Computed values

At the PBE level, orthorhombic TaVO$_{5}$ (Pmn2$_{1}$) (+0.8% biaxial strain parallel to (010)) shows a V/N of 13.4 Å³ per atom. In the lab, unstrained TaVO5 (Pnma) shows a volume of 16.19 Å³/atom (diffraction).
At the PET-OMat-S (machine-learned potential) level, rhombohedral Sn$_{3}$Ge$_{2}$Si$_{9}$ (R3m) shows an enthalpy of formation of 0.12 eV/atom.
According to PBEsol, SnBi2Se4 (I-4m2) has a mass per unit volume of 7.101 g/cm^3, an avg. NN distance r$_{NN}$ of 2.913 angstrom, a unit-cell parameter a of 5.862 angstrom, a c of 11.60 angstrom and a Bi-site bond length averaged over the 6 nearest neighbours of 2.925 angstrom.
According to PBEsol, tetragonal Co$_{2}$PtNi (P4/mmm) has a stiffness matrix element C12 of 200.1 GPa, a stiffness matrix element C13 of 181.1 GPa, a stiffness matrix element C33 of 351.4 GPa, a stiffness matrix element C44 of 158.6 GPa, a largest on-site spin moment of 1.778 μB and a Hill-averaged Poisson ratio of 0.283.
According to LDA, hexagonal Co$_{5}$Cu (P-62m) (uniaxial strain ∥ [1-100]: +2.4%) has a density of states N(E) averaged over approximately E$_{F}$ ± 0.2 eV of 0.837 states/eV per atom, a spin polarisation in the vicinity of the Fermi level of -60.05 % and a largest on-site spin moment of 1.546 μB.
At the r²SCAN level, ZrSi3C2Ge2 (Pm) shows a density of states N(E) averaged over approximately E$_{F}$ ± 0.2 eV of 0.280 states/eV per atom.
According to PET-OMAD-S (machine-learned potential), B2 MgLa (Pm-3m) (-3% biaxial strain in the (001) plane, other dimensions held) (remark: without LO-TO splitting) has a highest-frequency Γ mode without LO–TO splitting of 210 cm^-1.
According to LDA, tetragonal BaHfSb$_{2}$ (I4/mmm) (remark: doubtful: it includes the strain energy of another functional's geometry) has an enthalpy of formation of -0.65 eV/atom.
At the PET-MAD-S 1.6 (machine-learned potential) level, trigonal Pd$_{2}$Pb$_{3}$ (P-3m1) shows a compression modulus of 67 GPa.
At the PBE level, Fe7Ge4 (P-6m2) (+1% biaxial strain in the (11-20) plane) shows an out-of-plane strain normal to (11-20) of -0.804 %.
At the PBE level, tetragonal HfSiC$_{2}$ (P-4m2) shows a minimum optical phonon frequency ω$_{min}$ at the Γ point (imaginary modes negative) of 213.9 cm^-1.
At the LDA level, w-BN (P63mc) shows a unit-cell parameter a of 2.523 angstrom, a c of 4.175 angstrom, a mass per unit volume of 3.580 g/cm^3, an avg. NN distance r$_{NN}$ of 1.548 angstrom, a smallest first-neighbour distance of boron of 1.548 angstrom and a distance from B to its farthest first-shell neighbor of 1.563 angstrom. Experimentally, it has a = 2.55 Å (wurtzite, 300 K) and a density of 3.48 g/cm³ (wurtzite, 300 K).
At the GFN1-xTB (tight binding) level, In3GaN4 (P63mc) (-1% biaxial strain in the (10-10) plane) shows a strain energy per atom of 1.440 meV per atom and a mean in-plane stress (negative in compression) of -1.452 GPa.
According to HSE06, rhombohedral ordered Tl$_{2}$CTe$_{0.5}$Se$_{0.25}$S$_{0.25}$ (R3m) (+1% biaxial strain parallel to (11-20)) (remark: doubtful: it includes the strain energy of another functional's geometry) has a strain energy per atom of -12.32 meV per atom.
At the MACE-MPA-0 (machine-learned potential) level, tetragonal SZO (SrZrO$_{3}$) (I4/mcm) (lattice fixed to that of SrTiO$_{3}$) (remark: without LO-TO splitting) shows a highest-frequency Γ mode without LO–TO splitting of 992 cm^-1.
At the r2SCAN+D3(BJ) level, orthorhombic Ga$_{2}$NP (Amm2) shows a density of states N(E) averaged over approximately E$_{F}$ ± 0.4 eV of 0.079 states/eV per atom.
At the RPBE level, tetragonal WIr (P4/mmm) shows a minimum optical phonon frequency ω$_{min}$ at the Γ point (imaginary modes negative) of 111.5 cm^-1.
According to PBEsol, tetragonal Cr$_{3}$MnGaSn (P4mm) has a mass per unit volume of 8.619 g/cm^3, an avg. NN distance r$_{NN}$ of 2.479 angstrom, a unit-cell parameter a of 2.963 angstrom, a c of 8.762 angstrom and a Sn-site bond length averaged over the 14 nearest neighbours of 2.823 angstrom.
According to PBEsol, monoclinic Pb$_{3}$HgS$_{3}$Se (Pm) has a V/N of 30.6 Å³ per atom.
According to PBEsol, orthorhombic manganese arsenide (MnAs) (Pnma) has a V/N of 13.6 Å³ per atom.
At the MACE-MPA-0 (machine-learned potential) level, Pb2BiTaO6 (R-3) shows a compression modulus of 101 GPa.
At the PBE level, hexagonal Ir$_{2}$GaBi (P-6m2) shows a density of states N(E) averaged over approximately E$_{F}$ ± 0.2 eV of 0.448 states/eV per atom and a Fermi-surface average of v$_{F}$ of 6.137 10⁵ m/s.
According to PBEsol, orthorhombic Ba$_{3}$In$_{2}$O$_{3}$Se$_{3}$ (Imm2) has an enthalpy of formation of -1.62 eV/atom.
At the PBE level, orthorhombic Zr$_{2}$Ag (Cmcm) shows an enthalpy of formation of 0.00 eV/atom.